1. CrRuFeGe [R3m], neutral Ru vacancy defect (Vac_Ru), 32-atom cell: GGA-PBEsol (remark: doubtful: the moment doesn't fit the electron count, so bands are partly filled on this k-mesh) total magnetization of the cell 0.612 Bohr magnetons, largest local spin magnetic moment μ_spin 2.003 Bohr magnetons
2. VNi2Zn [P4/mmm], (110) surface, 3.6 Å film: HISS density of states within about 0.2 eV of the Fermi energy 0.478 states/eV per atom
3. La₂YSb₂ [P4/mbm]: vdW-DF-cx calculated E_gap 0.00 eV
4. KO₃Br [R3m], (11-20)-oriented surface, 8.9 Å film: LDA surface energy σ 0.31 J m⁻²
5. Ag₂V₃S₆Se [P-62m], (10-10)-oriented surface, 4.7 Å film: PBEsol+DMFT maximum dynamically screened moment of a d shell in the paramagnetic state 0.465 Bohr magnetons, largest instantaneous d-shell moment m_inst 1.835 Bohr magnetons, quasiparticle mass enhancement 1/Z 1.298
6. Co₅Al [P-62m], (10-10)-oriented surface, 7.4 Å film: HSE calculated E_gap 0.00 eV
7. Fe3SnGe [R-3m]: r²SCAN density of states within about 0.2 eV of the Fermi energy 0.582 states/eV per atom, spin polarisation near the Fermi level -16.37 %, largest local spin magnetic moment μ_spin 2.586 Bohr magnetons
8. La2RhSi3 [P6/mmm], Ge substituting for Si, 1 in 12: HSE density of states within about 0.4 eV of the Fermi energy 0.352 states/eV per atom
9. IrNi₃Se₈ [P-3m1]: GGA-PBEsol density of states within about 0.4 eV of the Fermi energy 0.458 states/eV per atom
10. ordered Ta₀.₅Nb₂.₅Ir [P-4m2], Zr replacing Nb (Zr_Nb) (site 2 of 2), 1 in 20: r²SCAN substitutional energy -0.01 eV
11. Mg₃Zn₈Sn [P3m1], neutral H in an interstitial position (Hᵢ), 36-atom cell: r²SCAN+D3(BJ)-ATM density of states within about 0.4 eV of the Fermi energy 0.259 states/eV per atom
12. La₄H₁₁F [Cm]: r²SCAN average electron effective mass 0.67 mₑ
13. Y₆ZnTe₂ [P-62m], S replacing Te (S_Te), 1 in 6: HSE density of states within about 0.4 eV of the Fermi energy 0.916 states/eV per atom
14. MoPt₄ [I4/m], (100)-oriented surface, 15.5 Å film: LDA calculated E_gap 0.00 eV
15. In₂CoNiSb₂ [R3m], (11-20)-oriented surface, 8.7 Å film: vdW-DF-C09 density of states within about 0.2 eV of the Fermi energy 0.656 states/eV per atom
16. AsP [P3m1], sheet, 1 layer: HSE06+D3(BJ) calculated E_gap 2.59 eV [experiment: bulk P0.5As0.5 (alloy, Cmce): band gap 0.26 eV (absorption edge from polarised infrared reflection)]
17. NbW₃S₇Se [Cm]: r²SCAN+D3(BJ) average spacing between adjacent layers 6.117 Å
18. La₃SnO₃ [P-1], Se replacing O (Se_O) (site 3 of 3), 1 in 12: BEEF-vdW (remark: doubtful) density of states within about 0.4 eV of the Fermi energy 0.241 states/eV per atom
19. CrTaC₂ [P4/mmm]: GGA-PBEsol unit-cell parameter a 3.052 Å, lattice constant c 4.291 Å, density 10.68 g/cc, mean nearest-neighbor separation 2.145 Å, minimum interatomic distance 2.145 Å
20. Zr2AgIn [P4/mmm], Cu substituting for Ag, 1 in 8: r²SCAN substitutional energy 0.06 eV
21. Ru2CoPtAl4 [Cmmm], neutral Ru-on-Pt antisite, 32-atom cell: BEEF-vdW density of states within about 0.4 eV of the Fermi energy 0.514 states/eV per atom, total magnetization of the cell 0.004 Bohr magnetons, largest local spin magnetic moment μ_spin 0.002 Bohr magnetons
22. Ag₃PO₄ [R3c], Ge replacing P (Ge_P), 1 in 8: MACE-MPA-0 (machine-learned potential) substitutional energy 3.11 eV
23. La₆Ir₂PtNi [R3], Pd replacing Pt (Pd_Pt), 1 in 4: rev-vdW-DF2 density of states within about 0.4 eV of the Fermi energy 0.747 states/eV per atom
24. SrIn₅ [P6/mmm], (10-10)-oriented surface, 9.0 Å film: TM E_vac − EF 3.82 eV